Task: estimate the r2SCAN meta-GGA result for TaMnGe in P-62m (remark: doubtful).
Answer: volume 15.2 Å³/atom

In the lab, TaRh3 (Pm-3m) shows a volume of 14.38 Å³/atom (diffraction).
Task: estimate the PBEsol+D3(BJ) result for L12 TaRh3 in Pm-3m.
Answer: volume 13.9 Å³/atom

Q: What does r2SCAN meta-GGA give for RbLi2YCl6 in R-3?
A: The volume is 29.3 Å³/atom.

Task: estimate the r2SCAN meta-GGA result for Y3Au2Ge4 in C2/m.
Answer: volume 21.3 Å³/atom

Task: estimate the r2SCAN meta-GGA result for K4ThO4 in C2/m.
Answer: volume 20.9 Å³/atom

Q: What does PET-MAD-S 1.6 (machine-learned potential) give for Li2RaSnSe4 in I-42m?
A: The volume is 28.8 Å³/atom.

Q: What does r2SCAN meta-GGA give for TaZn3 in P-6m2?
A: The volume is 15.5 Å³/atom.

In the lab, ZnTa2O6 (Pbcn) shows a volume of 11.32 Å³/atom (diffraction).
Task: estimate the r2SCAN meta-GGA result for trirutile zinc tantalate.
Answer: volume 11.5 Å³/atom

Task: estimate the r2SCAN+D3(BJ)+SOC result for CaPtSi in P2_13.
Answer: volume 20.9 Å³/atom

Task: estimate the r2SCAN meta-GGA result for Sr2Pd5AuGa2 in P4mm.
Answer: volume 20.1 Å³/atom

As measured, Ge (Fd-3m) has a volume of 22.63 Å³/atom (298 K, diffraction).
Q: What does GGA-PBEsol give for Ge in I4/mmm?
A: The volume is 18.2 Å³/atom.

Q: What does HSE06 hybrid DFT give for Pb5CdS6 in C2/m?
A: The volume is 25.6 Å³/atom.

Q: What does GGA-PBEsol give for K2Na2CuPdS4 in Cm?
A: The volume is 21.8 Å³/atom.

Task: estimate the r2SCAN meta-GGA result for Cd3Mg3Se5Te in Cm.
Answer: volume 28.6 Å³/atom

Q: What does GGA-PBEsol give for Hf2RuRh in P4/mmm?
A: The volume is 16.7 Å³/atom.

Task: estimate the GGA-PBEsol result for LaRh6In5 in Cmmm.
Answer: volume 17.1 Å³/atom